First-principles data

Experimentally, unstrained Nb2Se3 (P21/m) has a volume of 20.02 Å³/atom (diffraction). GFN1-xTB (tight binding) gives Nb2Se3 in P21/m, no. 11 (-0.5% (001) biaxial strain) a volume of 18.1 Å³ per atom.
MACE-MPA-0 (machine-learned potential) predicts that WMo3 in R-3m, no. 166 has a volume of 15.8 Å³ per atom.
SevenNet-0 (machine-learned potential) gives Sr2HfRuO6 in P4/mbm, no. 127 a volume of 13.2 Å³ per atom.
rSCAN gives Al4PAsSb2 in P3m1, no. 156 a volume of 25.4 Å³ per atom.
PBE predicts that ScGa2BN4 in Pm, no. 6 has a volume of 10.9 Å³ per atom.
In experiments on ZrTiSe4 (P2/m), the volume is 23.13 Å³/atom (diffraction). PET-MAD-S 1.6 (machine-learned potential) gives ZrTiSe4 in I-4m2, no. 119 a volume of 24.3 Å³ per atom.
PET-MAD-S 1.6 (machine-learned potential) predicts that MgZnO2 in Cm, no. 8 (-1% (100) biaxial strain) has a volume of 11.7 Å³ per atom.
PBE gives ScAlN2 in P4/mmm a volume of 10.2 Å³ per atom.
Experimentally, unstrained NiGe (Pnma) has a volume of 13.40 Å³/atom (diffraction). PET-OMAD-S (machine-learned potential) gives MnP-type NiGe (uniaxial strain ∥ [010]: +1%) a volume of 13.1 Å³ per atom.
SevenNet-0 (machine-learned potential) gives Li4Zn4AsP3 in P-43m a volume of 16.3 Å³ per atom.
PBEsol predicts that ScBN2 in Cm, no. 8 (+1.6% (100) biaxial strain) has a volume of 9.7 Å³ per atom.
PBE gives HfNbV2O8 in C2/m, no. 12 a volume of 11.3 Å³ per atom.